Measurements on Nb3Tl (Pm-3n) find a band gap of 0 eV (A15, a metal, no gap). cubic Nb₃Tl [Pm-3n, cubic] was studied in GGA-PBEsol, where its theoretical band-gap energy equals 0.00 eV.
tetragonal CuBe₂GaTe₄ [I-42m, tetragonal] was studied in HSE06, where its theoretical band-gap energy equals 1.62 eV.
Cd3BeTe4 [P-43m] was studied in r2SCAN+rVV10, where its theoretical band-gap energy equals 1.71 eV.
cubic Tl₃AlF₆ [Fm-3m, cubic] was studied in HSE06, where its theoretical band-gap energy equals 4.65 eV.
rhombohedral TiNBr [R-3m, rhombohedral] was studied in r2SCAN+D4, where its theoretical band-gap energy equals 0.80 eV.
CsPbBr3 [Cmcm] was studied in HSE06, where its theoretical band-gap energy equals 3.47 eV.
Within r2SCAN+rVV10, orthorhombic CsPbI₃ [Cmcm, orthorhombic] is found to have a theoretical band-gap energy of 2.67 eV.
As measured, ZnSe (F-43m) has a band gap of 2.67 eV (zincblende). zinc-blende ZnSe [F-43m] was studied in HSE06, where its theoretical band-gap energy equals 2.48 eV.
double perovskite Ba₂YBiO₆ was studied in HSE06, where its theoretical band-gap energy equals 3.86 eV.
rhombohedral Ba₂BiI [R-3m, rhombohedral] was studied in r2SCAN+rVV10, where its theoretical band-gap energy equals 1.07 eV.
Within G0W0 with spin-orbit coupling, rhombohedral RbLuSe₂ [R-3m, rhombohedral] is found to have a theoretical band-gap energy of 3.42 eV.
As measured, LiGaO2 (Pna21) has a band gap of 5.6 eV (powder, optical band gap). Within HSE06, alpha-LiGaO2 [R-3m] is found to have a theoretical band-gap energy of 5.95 eV.
Measurements on YPtSb (F-43m) find a band gap of 0.16 eV (high-temperature resistivity). cubic YPtSb [F-43m, cubic] was studied in HSE06, where its theoretical band-gap energy equals 0.87 eV.
Within HSE06, Li2TiF6 [P42/mnm] is found to have a theoretical band-gap energy of 6.79 eV.
Within r²SCAN, cubic Ba₂BiScO₆ [Fm-3m, cubic] is found to have a theoretical band-gap energy of 2.38 eV.
trigonal Rb₂HfF₆ [P-3m1, trigonal] was studied in HSE06, where its theoretical band-gap energy equals 9.66 eV.